Formula & Space group & Case & Theory & Remark & Result & experiment \\
\hline
CuPm & #63 & (010) slab & DFT-r2SCAN & - & vacuum work function 2.78 eV & - \\
TlLiHPO₃ & #5 & - & HSE06+D3 & - & volume per atom 13.4 A^3/atom & volume 13.84 Å³/atom (diffraction) \\
Sb₃AsTe₆ & #11 & - & r²SCAN+rVV10 & - & volume per atom 33.6 A^3/atom & - \\
Pa₃Ge & #221 & - & DFT-r2SCAN & - & E_form -0.32 eV/atom & - \\
Rh₆SrAs₄ & #187 & - & DFT-r2SCAN & - & volume per atom 15.8 A^3/atom & volume 15.66 Å³/atom (diffraction) \\
α-SnS & Pnma & - & DFT-HSE06 & - & computed band-gap energy 1.19 eV & band gap 1.1 eV (orthorhombic, approximate) \\
Zn₁₂Pd₃Mn & #123 & - & DFT-r2SCAN & - & net magnetization 0.21 μB/atom & - \\
beta-Ge₃N₄ & - & - & derived from AFQMC on cohesion (with the RPA's size correction) & - & correlation part of the cohesive energy 2.31 eV/atom & - \\
Er₂OS₂ & #14 & - & DFT-HSE06 & 4f levels left out & computed smallest direct gap 3.73 eV & - \\
V₂Ti₃Si₃ & #193 & - & DFT-r2SCAN & - & net magnetization 0.00 μB/atom & - \\
Ba5SiO4Cl6 & C2/c & - & DFT-HSE06 & - & computed band-gap energy 6.22 eV & - \\
AlIn₂N₃ & #36 & - & DFT-r2SCAN & - & mass density 6.08 g/cm³; ΔE vs. competing phases 12 meV/atom; cohesive energy Ec 4.39 eV/atom & - \\